First-principles data

Calculations on spinel MgIn₂Se₄ with hybrid DFT (HSE06) yield a calculated band gap of 1.83 eV.
Calculations on ThAu2Pb (Fm-3m) with DFT (r2SCAN) yield a r2SCAN superconducting coherence length in the clean limit of 2967 nm, a London magnetic penetration depth of the defect-free crystal of 46 nm, a λ⟨ω²⟩ (r2SCAN) of 24 meV² and a logarithmic average phonon frequency ω_log in r2SCAN of 5.7 meV.
Calculations on NaBa₄B₃P₆ (Im3̄m, no. 229) with DFT (r2SCAN) yield a calculated band gap of 1.70 eV.
Calculations on MgBeGeSe₄ (I4̄, no. 82) with r²SCAN+rVV10 yield a crystal density of 4.25 g cm⁻³, an energy above the convex hull of competing phases of 46 meV/atom and a cohesive energy of the solid of 3.72 eV/atom.
Calculations on tetragonal TlSe with DFT (r2SCAN) yield a high-frequency dielectric constant ε∞ of 10.74. As measured, it has an electronic permittivity of 12.
Calculations on CsSbN₂ (C2/c, no. 15) with DFT (r2SCAN) yield a total magnetic moment per atom of 0.00 μB/atom.
With DFT (r2SCAN), we obtain for BaPtAlSi₂ (I4mm, no. 107) a crystal density of 6.71 g cm⁻³, a cohesive energy of the solid of 4.77 eV/atom and a DOS at the Fermi level of 0.28 per eV per atom.
With hybrid DFT (HSE06), we obtain for SnS (P2₁/m, no. 11) a calculated band gap of 0.66 eV. As measured, SnS (Pnma) has a band gap of 1.01 eV (powder, diffuse reflectance spectroscopy).
With DFT (r2SCAN), we obtain for La3Th (R-3m) a volume per atom of 35.3 Å³ per atom.
With DFT (r2SCAN), we obtain for BiBr₃ (P2₁/c, no. 14) a high-frequency dielectric constant ε∞ of 5.31.
Calculations on BaPt₂P₄ (I4/mmm, no. 139) with DFT (r2SCAN) yield an E_form of -0.79 eV/atom.
With DFT (r2SCAN), we obtain for TaIn₃ (I4/mmm, no. 139) a calculated band gap of 0.00 eV.
With rev-vdW-DF2, we obtain for KNaH2 (I41/amd) an E_form of -0.24 eV/atom.
With DFT (r2SCAN), we obtain for NaZnP (P6̄m2, no. 187) (remark: without LO-TO splitting) a highest-frequency Γ mode without LO–TO splitting of 349 cm⁻¹.
With r²SCAN+rVV10, we obtain for CsSb₂Br₇ (Fmm2, no. 42) a calculated smallest direct gap of 2.27 eV.
Calculations on NaZnNi₂O₄ (C2/m, no. 12) with DFT (r2SCAN) yield a volumetric heat capacity at 298 K in the harmonic approximation (r2SCAN) of 3.50 MJ/(m³·K).